DFT results

Q: What does DFT-r2SCAN give for CaZn2Ga2 (space group I4/mmm)?
A: The magnetic moment is 0.0 μ_B/atom.

Task: estimate the DFT-PBE result for Cs2TaTe3 (space group Imm2).
Answer: formation energy -0.7 eV/atom

Task: estimate the r²SCANh result for KLiSiF6 (space group P312).
Answer: formation energy -3.4 eV/atom

Experimentally, TlInS2 (layered, C2/c) has a band gap of 2.28 eV (fundamental absorption edge).
Q: What does DFT-HSE06 give for TlSe-type TlInS2?
A: The theoretical energy gap is 1.5 eV.

Task: estimate the HSEsol result for Cs2AgIBr2 (space group Pnma).
Answer: formation energy -1.4 eV/atom

Q: What does r²SCAN+U+rVV10 give for LiVBr4 (space group P2_1/c)?
A: The average volume per atom is 24 Å^3/atom.

Experiment gives KClO4 (Pnma) a band gap of 6.0 eV (approximate value).
Task: estimate the DFT-HSE06 result for cubic KClO4 (space group F-43m).
Answer: theoretical energy gap 7.1 eV

Q: What does r²SCAN+rVV10 give for KCaScS3 (space group P2_1/m)?
A: The average volume per atom is 23 Å^3/atom.

Task: estimate the r²SCAN+rVV10 result for VOF (space group P2_1/c).
Answer: theoretical energy gap 0.0 eV

Task: estimate the r²SCAN+rVV10 result for Cs2MgI2Br2 (space group I4/mmm).
Answer: density ρ 4.26 g/cm3, energy relative to competing phases 7 meV per atom and crystal binding energy relative to isolated atoms 3.09 eV/atom

Task: estimate the DFT-HSE06 result for BiSbTe3 (space group R3m).
Answer: theoretical energy gap 0.7 eV

Q: What does DFT-HSE06 give for TlScAlF7 (space group P-1)?
A: The theoretical minimum direct band gap is 5.56 eV.

Task: estimate the DFT-r2SCAN result for CrTh2VS6 (space group P2_1/c).
Answer: magnetic moment 0.0 μ_B/atom

Q: What does r²SCAN+U give for CaCoF4 (space group C2/c)?
A: The density ρ is 3.92 g/cm3 and the energy relative to competing phases is 45 meV per atom.

Task: estimate the DFT-r2SCAN result for V4Os2BeAl (space group Pm).
Answer: magnetic moment 0.0 μ_B/atom

Q: What does r²SCAN+U give for MgAlVO4 (space group P4_1)?
A: The largest atom-resolved magnetic moment is 1.53 μB, the μ_0M is 0.00 T and the min(E_non-FM) − E_FM is -1 meV per magnetic atom.